Computed values

Formula & Space group & System & observed & Theory & Remark & Result \\
\hline
Lu2Sc2Te3Se2S2 & P-1 & - & - & r2SCANh & - & theoretical least direct gap 1.32 eV; density 5.88 g/cm³; energy above competing phases 78 meV/atom \\
tetragonal Pt$_{2}$BaB$_{2}$ & No. 139 & (101)-oriented surface & - & DFT-LDA & - & work function 4.69 eV \\
monoclinic zinc diarsenide & - & temperature: 900, bands: hse06, carriers: electrons, doping: 19 & - & r2SCAN's bands fitted to HSE06's (with spin-orbit coupling) & - & band gap of the bands used, in HSE06 with spin-orbit coupling 0.91 eV \\
tetragonal Ga$_{9}$Zn$_{3}$O$_{16}$ & No. 115 & - & - & DFT (r2SCAN) & - & contrast of the reflectance between polarisations at 633 nm 0 points; mean ε2 of the transitions between bands from 800 to 2500 nm 1.3; mean absorption of a small sphere in water from 700 to 1350 nm 23.8 μm² per μm³; mean absorption of a small sphere in water from 400 to 700 nm 1.1 μm² per μm³ \\
cubic SnPo & No. 225 & - & - & HSE06 with spin-orbit coupling & - & band gap by HSE06 with spin-orbit coupling 0.00 eV; inversion energy by HSE06 (negative if inverted) -0.67 eV \\
Mg2HfZr3N6 & C2/m & wavelength: 555, thickness: 200 & - & PBEsol, from the optical spectrum & - & plasma energy of the free electrons 4.98 eV \\
rhombohedral VSiO$_{3}$ & No. 148 & temperature: 300 & - & r2SCAN+U & without scattering by spins & lattice thermal conductivity in its best direction at 300 K by the Boltzmann equation in r2SCAN+U 33.04 W/(m K); mean lattice thermal conductivity with one isotope of each element at 300 K by the Boltzmann equation in r2SCAN+U 32.57 W/(m K); lattice thermal conductivity along a at 300 K by the Boltzmann equation in r2SCAN+U 33.04 W/(m K); lattice thermal conductivity along b at 300 K by the Boltzmann equation in r2SCAN+U 33.04 W/(m K); lattice thermal conductivity along c at 300 K by the Boltzmann equation in r2SCAN+U 31.38 W/(m K) \\
monoclinic V$_{5}$S$_{8}$ (pentavanadium octasulfide) & No. 12 & - & - & DFT (r2SCAN) & - & formation energy -1.20 eV per atom \\
zinc silicate-I & - & - & linear thermal expansion coefficient = 3.18 10⁻⁶/K (298 to 1273 K) & fully quasi-harmonic phonons in HSE06 (with r2SCAN's k-mesh correction) & - & mean linear thermal expansion at 300 K in the full quasi-harmonic approximation by HSE06 1.3 10⁻⁶/K \\
cubic Nb$_{3}$N$_{4}$ & No. 221 & - & - & DFT (r2SCAN) & - & net magnetic moment 0.00 μB per atom \\
Y3Cu8MgO16 & P1 & - & - & r2SCAN+U & - & bulk modulus 160 GPa \\
K5Na2LiSi8 & P212121 & - & - & DFT (r2SCAN) & - & lattice thermal conductivity along a at 300 K by the Boltzmann equation in r2SCAN 0.54 W/(m K); lattice thermal conductivity along b at 300 K by the Boltzmann equation in r2SCAN 0.48 W/(m K); lattice thermal conductivity along c at 300 K by the Boltzmann equation in r2SCAN 0.47 W/(m K); free path beyond which half of the heat is carried at 300 K by the Boltzmann equation in r2SCAN 12.9 nm; mean lattice thermal conductivity with one isotope of each element at 300 K by the Boltzmann equation in r2SCAN 0.50 W/(m K); share of the heat-carrying phonons' scattering that is by four-phonon collisions at 300 K by the Boltzmann equation in r2SCAN 10.0 % \\
tetragonal ZnAg$_{2}$SiTe$_{4}$ & No. 82 & - & - & r2SCAN+rVV10 & - & shear modulus 17 GPa; Young's modulus 45 GPa \\
NbSbO5 & P21/c & - & - & hybrid DFT (HSE06) & - & theoretical band gap 4.36 eV \\
trigonal Be$_{7}$Mg$_{3}$LiBN$_{8}$ & No. 156 & - & - & hybrid DFT (HSE06) & - & theoretical band gap 5.22 eV \\
tetragonal GaLu$_{6}$La$_{2}$ & No. 139 & - & - & DFT (r2SCAN) & - & bulk modulus 43 GPa \\
Na2InAlSn4 & C2 & (110) surface & - & DFT (r2SCAN) & may be polar & surface energy 0.55 J/m² \\
orthorhombic Hf(CN$_{2}$)$_{2}$ (hafnium carbodiimide) & No. 70 & - & - & DFT (r2SCAN) & - & electronic permittivity by r2SCAN 5.44 \\
cubic Be$_{4}$Ni$_{3}$Co & No. 229 & (110)-oriented surface, without spin polarization & - & DFT (r2SCAN) & - & surface energy 2.87 J/m² \\
rhombohedral Mo$_{3}$LiN$_{4}$ & No. 160 & - & - & DFT (r2SCAN) & - & density 7.46 g/cm³; energy above competing phases 57 meV/atom; cohesive energy 5.37 eV/atom; states at Fermi level 0.36 per eV per atom \\
body-centered cubic gold & - & - & Au (Fm-3m): volume = 16.88 Å³/atom (293 K, diffraction) & DFT (r2SCAN) & - & volume 17.6 Å³ per atom \\
triclinic ZrYBaRb$_{3}$Sb$_{4}$ & No. 1 & - & - & DFT (r2SCAN) & - & volume 43.9 Å³ per atom \\
Hf5IrBi2 & I4/mcm & - & - & DFT (r2SCAN) & - & density 14.38 g/cm³; energy above competing phases 45 meV/atom; cohesive energy 5.89 eV/atom; states at Fermi level 0.93 per eV per atom \\
monoclinic Cu$_{2}$CeSrO$_{4}$ & No. 10 & - & - & r2SCAN+U & - & volume 17.1 Å³ per atom \\
TlH2PO4 & P-1 & - & - & r2SCAN+rVV10 & - & bulk modulus 28 GPa \\
tetragonal TcTiN & No. 123 & - & - & DFT (r2SCAN) & - & net magnetic moment 0.00 μB per atom \\
orthorhombic PdAg$_{2}$O$_{3}$ & No. 74 & (103)-oriented surface & - & DFT (r2SCAN) & perhaps lowered by a distortion & surface energy 0.44 J/m² \\
tetragonal Pd$_{2}$I$_{3}$Br & No. 81 & - & - & DFT (r2SCAN) & - & net magnetic moment 0.00 μB per atom \\
Ta3W4GeSi13 & I4mm & - & - & Meep, on r2SCAN+rVV10 & a lower bound & wire-grid extinction ratio at 365 nm 67.6 dB \\
Th6Mn23-type Fe$_{23}$Zr$_{6}$ & - & - & - & DFT (r2SCAN) & the magnetic order is undecided & largest atomic moment 2.81 μB; magnetisation 1.45 T; size of the spin polarisation at Fermi level 33 % \\
Cs2TlInSb2 & P-1 & no spin & - & r2SCAN+rVV10 & - & formation energy -0.50 eV per atom \\
hexagonal NbMg$_{2}$B$_{6}$ & No. 191 & - & - & DFT (r2SCAN) & - & net magnetic moment 0.00 μB per atom \\